DFT results

Ba-Li-Pt compound BaLiPt (space group P4/nmm); WC (remark: doubtful); average DOS within approximately ±0.2 eV of the Fermi level: 0.478 states/eV per atom
gold aluminum oxide (AuAlO<sub>2</sub>) (space group I-42d); rev-vdW-DF2; average DOS within approximately ±0.2 eV of the Fermi level: 0.451 states/eV per atom
Mg3Y4Ag (space group P4/mmm), on the lattice of Mg3La4Ag; HSEsol; average DOS within approximately ±0.2 eV of the Fermi level: 0.763 states/eV per atom
Nb2W5 (space group R-3m), +2% biaxial strain in the (11-20) plane, other dimensions held; GGA-PBEsol; average DOS within approximately ±0.2 eV of the Fermi level: 0.420 states/eV per atom; E(ε) − E(0): 23.70 meV per atom; avg. in-plane stress (+ = tension): 11.61 GPa
Ni5GaP (space group P4/mmm); SCAN+rVV10; average DOS within approximately ±0.2 eV of the Fermi level: 0.171 states/eV per atom
AlB2-type CrB<sub>2</sub>, +1% biaxial strain in the (0001) plane; GGA-PBEsol; average DOS within approximately ±0.2 eV of the Fermi level: 0.858 states/eV per atom; average v<sub>F</sub>: 2.745 10⁵ m/s; near-E<sub>F</sub> spin polarization: 50.88 %; maximum site-projected spin moment: 0.422 μB; E(ε) − E(0): 1.013 meV per atom; avg. in-plane stress (+ = tension): 3.050 GPa [experiment: unstrained CrB2 (hexagonal C32 (AlB2-type), P6/mmm): ordered moment = 0.5 μB (single crystal, for Cr, neutron scattering)]
Co-Pt-Cu compound Co<sub>3</sub>PtCu (space group R3m), at 10 GPa; EV93; average DOS within approximately ±0.2 eV of the Fermi level: 0.836 states/eV per atom; near-E<sub>F</sub> spin polarization: -64.75 %; maximum site-projected spin moment: 1.788 μB
gamma′-TiNi<sub>3</sub>; BEEF-vdW (remark: doubtful: the average over energy may be far from the value at the Fermi level itself, and can even change the other way); average DOS within approximately ±0.2 eV of the Fermi level: 0.667 states/eV per atom
tantalum molybdenum nitride (TaMoN) (space group P4/nmm); HSE; average DOS within approximately ±0.2 eV of the Fermi level: 0.196 states/eV per atom
cubic Heusler Mn<sub>3</sub>Ga, +1% biaxial strain in the (111) plane; LDA; average DOS within approximately ±0.2 eV of the Fermi level: 1.148 states/eV per atom; average v<sub>F</sub>: 1.632 10⁵ m/s; near-E<sub>F</sub> spin polarization: 82.46 %; maximum site-projected spin moment: 1.970 μB; MAE per atom (> 0 for easy axis): -0.002 meV per atom; magneto-crystalline anisotropy energy (MAE) per volume (positive values favour an easy axis): -0.025 MJ/m³ [experiment: unstrained Mn3Ga (D0_22, I4/mmm): ordered moment = 3.29 μB (for Mn, 2b site, total magnitude, tilted 21 deg from c-axis, neutron diffraction), magnetic anisotropy constant = 1 MJ/m³ (298 K)]
WNa2Br6 (space group No. 225); BEEF-vdW; average DOS within approximately ±0.2 eV of the Fermi level: 1.125 states/eV per atom
magnesium manganese arsenide (Mg<sub>6</sub>MnAs<sub>2</sub>) (space group P-62m), +1.5% uniaxial strain along [0001]; GGA-PBEsol; average DOS within approximately ±0.2 eV of the Fermi level: 0.595 states/eV per atom; near-E<sub>F</sub> spin polarization: -49.44 %; maximum site-projected spin moment: 3.410 μB; MAE per atom (> 0 for easy axis): -0.004 meV per atom; magneto-crystalline anisotropy energy (MAE) per volume (positive values favour an easy axis): -0.030 MJ/m³; orbital contribution to the magnetic moment of the most magnetic element: 0.032 μB
Ga2GeN (space group P63/mmc), at 9 GPa; rSCAN; average DOS within approximately ±0.2 eV of the Fermi level: 0.286 states/eV per atom
Hf-Zr-Co compound Hf<sub>2</sub>ZrCo<sub>3</sub> (space group P4/mmm); r²SCAN; average DOS within approximately ±0.2 eV of the Fermi level: 0.446 states/eV per atom; near-E<sub>F</sub> spin polarization: 59.95 %; maximum site-projected spin moment: 1.456 μB
Sc5CoGa4 (space group P4/mmm), -3% biaxial strain in the (001) plane; GGA-PBEsol; average DOS within approximately ±0.2 eV of the Fermi level: 0.484 states/eV per atom; near-E<sub>F</sub> spin polarization: 0.17 %; maximum site-projected spin moment: 0.707 μB; MAE per atom (> 0 for easy axis): 0.000 meV per atom; magneto-crystalline anisotropy energy (MAE) per volume (positive values favour an easy axis): -0.002 MJ/m³; orbital contribution to the magnetic moment of the most magnetic element: 0.031 μB
magnesium cobalt gallium carbide (MgCo<sub>6</sub>GaC<sub>2</sub>) (space group Fm-3m), no spin; r²SCAN-L; average DOS within approximately ±0.2 eV of the Fermi level: 0.818 states/eV per atom